First-principles data

| Crystal | Symmetry | System | Functional | Remark | Result | expt. |
|---|---|---|---|---|---|---|
| ZrTiO4 (zirconium titanate) | No. 8 | +2% biaxial strain in the (001) plane | GGA-PBEsol | - | mean atomic volume 13 Å^3/atom | - |
| HfZrWMo3 | No. 160 | - | GGA-PBEsol | - | unit-cell parameter a 5.307 Å; lattice constant c 13.10 Å; mass density 11.55 g/cc; mean nearest-neighbor separation 2.809 Å; distance from hafnium to the closest atom in its first coordination shell 3.113 Å; longest Hf–X distance (X = first-shell neighbor) 3.274 Å | - |
| Mo3ReS8 | No. 187 | - | PBE+D3(BJ) | - | unit-cell parameter a 3.146 Å; lattice constant c 23.97 Å; mass density 5.904 g/cc; mean nearest-neighbor separation 2.398 Å; distance from sulfur to the closest atom in its first coordination shell 2.395 Å; longest S–X distance (X = first-shell neighbor) 2.400 Å | - |
| rutile-type cobalt(II) fluoride | - | on the lattice of MnF2 | HSE06 | - | magnetic moment per atom 0.0 Bohr magnetons per atom | - |
| Pb2SiGe3 | No. 156 | on the lattice of Sn2SiGe3 | LDA | - | calculated energy gap 0.0 eV | - |
| Hf3Ta2Ga3 | No. 193 | - | PET-OMat-S (machine-learned potential) | - | lowest zone-center optical phonon frequency (negative if imaginary) 51.74 cm⁻¹ | - |
| GaAlN2 | No. 156 | -3.6% biaxial strain in the (0001) plane | GGA-PBE | - | me* 0.25 m_e | - |
| Ca2ScNbO6 | Pmm2 | - | LDA | doubtful: it includes the strain energy of another functional's geometry | ΔEf -3.4 eV/atom | - |
| NiS (nickel(II) sulfide) | No. 225 | -0.5% biaxial strain in the (001) plane | BLYP | - | mean atomic volume 14 Å^3/atom | unstrained NiS (R3m): volume 13.96 Å³/atom (diffraction) |
| Pb2Sn2Se3S | No. 139 | at 1 GPa | r²SCAN | - | unit-cell parameter a 6.017 Å; lattice constant c 12.04 Å; mass density 7.014 g/cc; mean nearest-neighbor separation 2.980 Å | - |
| Ge2Sb2STe4 | No. 8 | - | PET-OMAD-S (machine-learned potential) | - | mean atomic volume 29 Å^3/atom | - |
| β1-trinickel silicide | - | - | MS2 | - | mean atomic volume 10 Å^3/atom | - |
| InGaAl2N4 | No. 111 | at 5 GPa | HSE06 | - | calculated energy gap 3.2 eV | - |
| SnO (tin monoxide) | No. 31 | - | r²SCAN | doubtful: it includes the strain energy of another functional's geometry | E − E(Cmce) -59.90 meV per atom | - |
| Pb3VMnO8 | No. 160 | - | SevenNet-0 (machine-learned potential) | without LO-TO splitting | ω_max(Γ) 829 cm⁻¹ | - |
| BaFCl | No. 129 | -0.5% biaxial strain in the (100) plane | HSE06@PBE | - | calculated energy gap 6.8 eV | - |
| Mn6IrPd | No. 187 | - | GGA-PBE | - | unit-cell parameter a 5.197 Å; lattice constant c 4.029 Å; mass density 11.07 g/cc; mean nearest-neighbor separation 2.427 Å | - |
| InS (indium monosulfide) | - | two-dimensional (2D) nanosheet | PBE+SOC | - | me* 0.24 m_e | - |
| BaEuTi2O6 | I-42m | - | AM05+U | - | maximum atom-resolved spin moment 6.725 μB | - |
| Ba2PdHgO4 | No. 123 | - | GGA-PBEsol | doubtful | density of states within about 0.2 eV of the Fermi energy 0.259 states/eV per atom | - |
| HgZn3Te4 | No. 156 | - | GGA-PBE | - | me* 0.06 m_e | - |
| CdZn2HgSe2Te2 | No. 35 | +6.75% shear strain between [010] and [100] | HSE06@PBE | - | calculated Eg^dir 0.863 eV | - |
| MnNiAs2 | No. 164 | -1.2% biaxial strain in the (0001) plane | MACE-MPA-0 (machine-learned potential) | not the ground state; doubtful: it relaxed to a cell whose proportions differ from the given one's by over 8% | E_strained − E_unstrained 2.912 meV per atom; mean biaxial stress (tension positive) -2.397 GPa | - |
| GaAlPSb | No. 160 | +3% biaxial strain in the (10-10) plane | GGA-PBEsol | without LO-TO splitting | ω_max(Γ) 369 cm⁻¹ | - |
| ZrNb3O8 | No. 8 | - | GGA-PBEsol | - | mean atomic volume 14 Å^3/atom | - |
| CdZnTe2 | No. 115 | +1.2% biaxial strain in the (110) plane | bond-order (force field) | without LO-TO splitting | ω_max(Γ) 233 cm⁻¹ | - |
| LaAl2 (lanthanum dialuminide) | No. 227 | on the lattice of CaAl2 | PET-MAD-S 1.6 (machine-learned potential) | without LO-TO splitting | ω_max(Γ) 311 cm⁻¹ | - |
| Ti3Bi | P63/mmc | +1% biaxial strain in the (0001) plane | PET-OMAD-S (machine-learned potential) | - | mean atomic volume 18 Å^3/atom | - |
| Sr2ZrHfO6 | No. 123 | at 16 GPa | r²SCAN | - | volume strain εV -7.522 % | - |
| ZrSe2 (zirconium diselenide) | - | two-dimensional (2D) nanosheet, on the lattice of VSe2 | PBE+rVV10L | - | WF 5.1 eV | - |
| tetradymite-type Bi2SeTe2 | - | - | PBE+D3(BJ) | - | ΔEf -0.3 eV/atom | formation enthalpy -112 kJ/mol |
| Ti4Pt3CoSi8 | No. 6 | - | PET-OMat-S (machine-learned potential) | - | lowest zone-center optical phonon frequency (negative if imaginary) 60.29 cm⁻¹ | - |